SrZnGaSi₅As₂ in P3̄m1, temperature: 300 by HSE06 → lattice thermal conductivity in its best direction at 300 K by the Boltzmann equation in HSE06 16.96 W/(m K), mean lattice thermal conductivity with one isotope of each element at 300 K by the Boltzmann equation in HSE06 12.95 W/(m K), share of the heat-carrying phonons' scattering that is by four-phonon collisions at 300 K by the Boltzmann equation in HSE06 11.1 %, free path beyond which half of the heat is carried at 300 K by the Boltzmann equation in HSE06 31.7 nm, lattice thermal conductivity along a at 300 K by the Boltzmann equation in HSE06 16.96 W/(m K), lattice thermal conductivity along b at 300 K by the Boltzmann equation in HSE06 16.96 W/(m K)
CsYNi₄Hf₄Te₁₀ in Cm, temperature: 300 by HSE06 → lattice thermal conductivity in its best direction at 300 K by the Boltzmann equation in HSE06 1.66 W/(m K), mean lattice thermal conductivity with one isotope of each element at 300 K by the Boltzmann equation in HSE06 1.01 W/(m K), share of the heat-carrying phonons' scattering that is by four-phonon collisions at 300 K by the Boltzmann equation in HSE06 10.7 %, free path beyond which half of the heat is carried at 300 K by the Boltzmann equation in HSE06 29.0 nm, lattice thermal conductivity along a at 300 K by the Boltzmann equation in HSE06 1.66 W/(m K), lattice thermal conductivity along b at 300 K by the Boltzmann equation in HSE06 1.26 W/(m K)
SnSi4 in R-3m, temperature: 300 by HSE06 → lattice thermal conductivity in its best direction at 300 K by the Boltzmann equation in HSE06 51.76 W/(m K), mean lattice thermal conductivity with one isotope of each element at 300 K by the Boltzmann equation in HSE06 44.68 W/(m K), share of the heat-carrying phonons' scattering that is by four-phonon collisions at 300 K by the Boltzmann equation in HSE06 9.0 %, free path beyond which half of the heat is carried at 300 K by the Boltzmann equation in HSE06 127.1 nm, lattice thermal conductivity along a at 300 K by the Boltzmann equation in HSE06 51.76 W/(m K), lattice thermal conductivity along b at 300 K by the Boltzmann equation in HSE06 51.76 W/(m K)
ordered In₀.₂₅Al₀.₇₅As in P4̄3m by HSE06 → lattice thermal conductivity in its best direction at 300 K by the Boltzmann equation in HSE06 31.31 W/(m K)
GeSi3 in R-3m by HSE06 → lattice thermal conductivity in its best direction at 300 K by the Boltzmann equation in HSE06 75.63 W/(m K)
ordered Ge₀.₇₅Si₀.₂₅O₂ in Cmmm, temperature: 300 by HSE06 → lattice thermal conductivity in its best direction at 300 K by the Boltzmann equation in HSE06 48.10 W/(m K), mean lattice thermal conductivity with one isotope of each element at 300 K by the Boltzmann equation in HSE06 41.56 W/(m K), share of the heat-carrying phonons' scattering that is by four-phonon collisions at 300 K by the Boltzmann equation in HSE06 2.3 %, free path beyond which half of the heat is carried at 300 K by the Boltzmann equation in HSE06 71.0 nm, lattice thermal conductivity along a at 300 K by the Boltzmann equation in HSE06 37.23 W/(m K), lattice thermal conductivity along b at 300 K by the Boltzmann equation in HSE06 33.89 W/(m K)
YNiSb in F-43m, temperature: 300 by HSE06 → lattice thermal conductivity in its best direction at 300 K by the Boltzmann equation in HSE06 10.01 W/(m K), mean lattice thermal conductivity with one isotope of each element at 300 K by the Boltzmann equation in HSE06 10.36 W/(m K), share of the heat-carrying phonons' scattering that is by four-phonon collisions at 300 K by the Boltzmann equation in HSE06 11.7 %, free path beyond which half of the heat is carried at 300 K by the Boltzmann equation in HSE06 25.3 nm, lattice thermal conductivity along a at 300 K by the Boltzmann equation in HSE06 10.01 W/(m K), lattice thermal conductivity along b at 300 K by the Boltzmann equation in HSE06 10.01 W/(m K) [measured: thermal conductivity = 2.3 W/(m K) (300 K, lattice part)]
cristobalite-type PON in I2₁2₁2₁, temperature: 300 by HSE06 → lattice thermal conductivity in its best direction at 300 K by the Boltzmann equation in HSE06 58.56 W/(m K), mean lattice thermal conductivity with one isotope of each element at 300 K by the Boltzmann equation in HSE06 52.85 W/(m K), share of the heat-carrying phonons' scattering that is by four-phonon collisions at 300 K by the Boltzmann equation in HSE06 10.0 %, free path beyond which half of the heat is carried at 300 K by the Boltzmann equation in HSE06 52.6 nm, lattice thermal conductivity along a at 300 K by the Boltzmann equation in HSE06 52.99 W/(m K), lattice thermal conductivity along b at 300 K by the Boltzmann equation in HSE06 58.56 W/(m K)
C₂ON₂ in Pbcn, temperature: 300 by HSE06 → lattice thermal conductivity in its best direction at 300 K by the Boltzmann equation in HSE06 186.86 W/(m K), mean lattice thermal conductivity with one isotope of each element at 300 K by the Boltzmann equation in HSE06 160.13 W/(m K), share of the heat-carrying phonons' scattering that is by four-phonon collisions at 300 K by the Boltzmann equation in HSE06 2.5 %, free path beyond which half of the heat is carried at 300 K by the Boltzmann equation in HSE06 361.9 nm, lattice thermal conductivity along a at 300 K by the Boltzmann equation in HSE06 118.71 W/(m K), lattice thermal conductivity along b at 300 K by the Boltzmann equation in HSE06 170.77 W/(m K)
Y₃CuSnS₇ in P6₃ by HSE06 → lattice thermal conductivity in its best direction at 300 K by the Boltzmann equation in HSE06 1.43 W/(m K)
GaSiO3 in P-31m by HSE06 → lattice thermal conductivity in its best direction at 300 K by the Boltzmann equation in HSE06 50.75 W/(m K), rise in the lattice thermal conductivity in HSE06 at 300 K with one isotope of each element 1.3 %
Sn₂GeRuS₄ in Cmc2₁, temperature: 300 by HSE06 → lattice thermal conductivity in its best direction at 300 K by the Boltzmann equation in HSE06 4.65 W/(m K), mean lattice thermal conductivity with one isotope of each element at 300 K by the Boltzmann equation in HSE06 4.34 W/(m K), share of the heat-carrying phonons' scattering that is by four-phonon collisions at 300 K by the Boltzmann equation in HSE06 11.0 %, free path beyond which half of the heat is carried at 300 K by the Boltzmann equation in HSE06 53.7 nm, lattice thermal conductivity along a at 300 K by the Boltzmann equation in HSE06 4.65 W/(m K), lattice thermal conductivity along b at 300 K by the Boltzmann equation in HSE06 4.39 W/(m K)
CaPdO3 in Cmcm, temperature: 300 by HSE06 → lattice thermal conductivity in its best direction at 300 K by the Boltzmann equation in HSE06 41.11 W/(m K), mean lattice thermal conductivity with one isotope of each element at 300 K by the Boltzmann equation in HSE06 25.66 W/(m K), share of the heat-carrying phonons' scattering that is by four-phonon collisions at 300 K by the Boltzmann equation in HSE06 5.0 %, free path beyond which half of the heat is carried at 300 K by the Boltzmann equation in HSE06 34.5 nm, lattice thermal conductivity along a at 300 K by the Boltzmann equation in HSE06 41.11 W/(m K), lattice thermal conductivity along b at 300 K by the Boltzmann equation in HSE06 12.16 W/(m K)
LiYF₄ in P4/nbm, temperature: 300 by HSE06 → lattice thermal conductivity in its best direction at 300 K by the Boltzmann equation in HSE06 8.83 W/(m K), mean lattice thermal conductivity with one isotope of each element at 300 K by the Boltzmann equation in HSE06 7.38 W/(m K), share of the heat-carrying phonons' scattering that is by four-phonon collisions at 300 K by the Boltzmann equation in HSE06 6.0 %, free path beyond which half of the heat is carried at 300 K by the Boltzmann equation in HSE06 19.1 nm, lattice thermal conductivity along a at 300 K by the Boltzmann equation in HSE06 8.83 W/(m K), lattice thermal conductivity along b at 300 K by the Boltzmann equation in HSE06 8.83 W/(m K) [measured: LiYF4 (I41/a): thermal conductivity = 7.2 W/(m K) (single crystal, in the basal plane)]
Fe₂SiO₄ olivine, temperature: 300 by HSE06 (remark: without scattering by spins, k-mesh untested) → lattice thermal conductivity in its best direction at 300 K by the Boltzmann equation in HSE06 4.59 W/(m K), mean lattice thermal conductivity with one isotope of each element at 300 K by the Boltzmann equation in HSE06 3.68 W/(m K), lattice thermal conductivity along a at 300 K by the Boltzmann equation in HSE06 4.49 W/(m K), lattice thermal conductivity along b at 300 K by the Boltzmann equation in HSE06 1.89 W/(m K), lattice thermal conductivity along c at 300 K by the Boltzmann equation in HSE06 4.59 W/(m K) [measured: thermal conductivity = 3.16 W/(m K) (fayalite)]
La₂(SeO₃)₃ in P1̄, temperature: 300 by HSE06 → lattice thermal conductivity in its best direction at 300 K by the Boltzmann equation in HSE06 1.26 W/(m K), mean lattice thermal conductivity with one isotope of each element at 300 K by the Boltzmann equation in HSE06 1.04 W/(m K), share of the heat-carrying phonons' scattering that is by four-phonon collisions at 300 K by the Boltzmann equation in HSE06 20.1 %, free path beyond which half of the heat is carried at 300 K by the Boltzmann equation in HSE06 10.5 nm, lattice thermal conductivity along a at 300 K by the Boltzmann equation in HSE06 0.98 W/(m K), lattice thermal conductivity along b at 300 K by the Boltzmann equation in HSE06 1.11 W/(m K)